Computed values

GaScO3 in Cm
functional: MACE-MPA-0 (machine-learned potential)
volume: 11.7 Å³/atom

Ca6AuMg intermetallic in C2/m
functional: PET-OMAD-S (machine-learned potential)
volume: 33.2 Å³/atom

RbAu4In2 in I4/mcm
functional: PET-OMat-S (machine-learned potential)
volume: 24.7 Å³/atom
measured: volume 23.06 Å³/atom (293 K, diffraction)

ThRu2Ge2 in I4/mmm
functional: GGA-PBEsol
volume: 17.8 Å³/atom

tantalum molybdenum nitride TaMoN in P4/nmm
functional: vdW-DF2
volume: 13.3 Å³/atom
measured: volume 12.34 Å³/atom (diffraction)

rock-salt BaO in Fm-3m
functional: GGA-PBE
volume: 21.6 Å³/atom

Hf4C3N in Pm-3m
functional: GGA-PBE
volume: 12.3 Å³/atom

indium gallium arsenide InGaAs2 in P3m1
functional: GGA-PBEsol
volume: 25.4 Å³/atom

magnesium beryllium oxide MgBeO2 in Cm
functional: GGA-PBE
volume: 9.4 Å³/atom

normal spinel dizinc stannate
functional: MACE-MPA-0 (machine-learned potential)
volume: 12.0 Å³/atom

tantalum vanadium nitride Ta2VN3 in P-62m
functional: GGA-PBEsol
volume: 10.6 Å³/atom

anticotunnite sodium monosulfide
functional: GGA-PBEsol
volume: 21.0 Å³/atom
measured: Na2S (Fm-3m): volume 23.39 Å³/atom (diffraction)

aluminum indium nitride AlIn3N4 in Pm-3m
functional: PET-MAD-S 1.6 (machine-learned potential)
volume: 11.7 Å³/atom

disilver selenide in Fm-3m
functional: PET-MAD-S 1.6 (machine-learned potential)
volume: 21.9 Å³/atom
measured: Ag2Se (P212121): volume 19.80 Å³/atom (diffraction)

lead(II) selenite in P21/m
functional: PET-OMAD-S (machine-learned potential)
volume: 15.6 Å³/atom
measured: volume 16.00 Å³/atom (diffraction)

Ir4Pt2NiPdSi8 in Cm
functional: GGA-PBEsol
volume: 14.1 Å³/atom

diamond cubic elemental silicon in Fd-3m
functional: LDA
volume: 19.6 Å³/atom
measured: volume 20.02 Å³/atom (300 K, diffraction)

ZrO2 in Pca21
functional: GGA-PBE
volume: 11.5 Å³/atom
measured: volume 11.28 Å³/atom (diffraction)

beryllium yttrium arsenide Be3Y2As4 in P-6m2
functional: GGA-PBE
volume: 22.0 Å³/atom

tungstia in Pm-3m
functional: GGA-PBEsol
volume: 13.8 Å³/atom
measured: WO3 (P21/c): volume 13.24 Å³/atom (diffraction)

GeSi2N4 in P21/m
functional: GGA-PBEsol
volume: 11.2 Å³/atom

Ca4SiGe7 in R3m
functional: GGA-PBEsol
volume: 23.3 Å³/atom

AgCu2Sn in Cmcm
functional: GGA-PBEsol
volume: 15.3 Å³/atom

Ag2As2S3Te3 in Cm
functional: GGA-PBEsol
volume: 24.5 Å³/atom